DFT results

When LaBiCu2O2Se2 (P4mm) is calculated with r2SCAN, the valence-band hole effective mass within the ab plane is 0.84 m0 and the hole effective mass along the c axis is 14 m0.
When NaBa4Al2B8O18Cl3 (P42nm, tetragonal) is calculated with r2SCAN, the hole effective mass along the c axis is 0.51 m0.
We ran r2SCAN+rVV10 on cesium rubidium palladium chloride (CsRb2PdCl5) (P4/mbm, tetragonal) and found that its valence-band hole effective mass within the ab plane is 6.5 m0 and its hole effective mass along the c axis is 4.0 m0.
When C12H8B2Br2O2 (P21/c) is calculated with r2SCAN+rVV10, the hole eff. mass (b direction) is 1.9 m0, the effective mass of holes at 11° to the a-axis is 8.6 m0 and the hole effective mass at 11° from the c* axis is 25 m0.
When cesium lithium plutonium bromide (CsLiPuBr5) (C2/c, monoclinic) is calculated with r2SCAN+rVV10, the hole effective mass along the c axis is 15 m0.
We ran r2SCAN on CaScF5 (C2/c) and found that its effective mass of holes at 5° to the bc-plane normal is 5.0 m0, its hole eff. mass (b direction) is 6.8 m0 and its hole effective mass at 5° from the c axis is 22 m0.
When rubidium magnesium chloride (Rb4Mg3Cl10) (I4/mmm, tetragonal) is calculated with r2SCAN+rVV10, the valence-band hole effective mass within the ab plane is 2.3 m0 and the hole effective mass along the c axis is 41 m0.
We ran r2SCAN+rVV10 on C4H9N9O5 (P-1, triclinic) and found that its effective mass of holes at 2° to the a-axis is 9.1 m0.
We ran r2SCAN on sodium copper magnesium chloride (Na2CuMgCl5) (Cmc21, orthorhombic) and found that its hole effective mass along the a axis is 3.3 m0 and its hole effective mass along the c axis is 6.9 m0.
We ran r2SCAN+rVV10 on Ti(HPO4)2·H2O (P21/c) and found that its hole eff. mass (b direction) is 3.4 m0 and its effective mass of holes at 3° to the a-axis is 32 m0.
We ran r2SCAN+rVV10 on GeS (P3m1) and found that its valence-band hole effective mass within the ab plane is 2.4 m0 and its hole effective mass along the c axis is 0.22 m0. As measured, GeS (orthorhombic layered, Pnma) has a hole mass of 2.44 m_e (along c, 77 K, ARPES).
When silver scandium iodide (AgScI4) (P2/m, monoclinic) is calculated with r2SCAN+rVV10, the hole eff. mass (b direction) is 0.37 m0, the hole effective mass at 9° from the c* axis is 1.3 m0 and the effective mass of holes at 9° to the a-axis is 3.0 m0.
When CeY2UO8 (Pmmm) is calculated with r2SCAN, the hole effective mass along the a axis is 0.74 m0, the hole effective mass along the c axis is 0.81 m0 and the hole eff. mass (b direction) is 3.2 m0.
When RbTlSe (P3m1) is calculated with r2SCAN+rVV10, the valence-band hole effective mass within the ab plane is 1.3 m0 and the hole effective mass along the c axis is 0.85 m0.
We ran r2SCAN on lanthanum magnesium aluminum sulfide (La3MgAlS7) (P63, hexagonal) and found that its valence-band hole effective mass within the ab plane is 1.2 m0 and its hole effective mass along the c axis is 1.4 m0.
We ran r2SCAN+U+rVV10 on Rb3Mn2GeCl9 (P-3m1, trigonal) and found that its valence-band hole effective mass within the ab plane is 0.94 m0 and its hole effective mass along the c axis is 6.5 m0.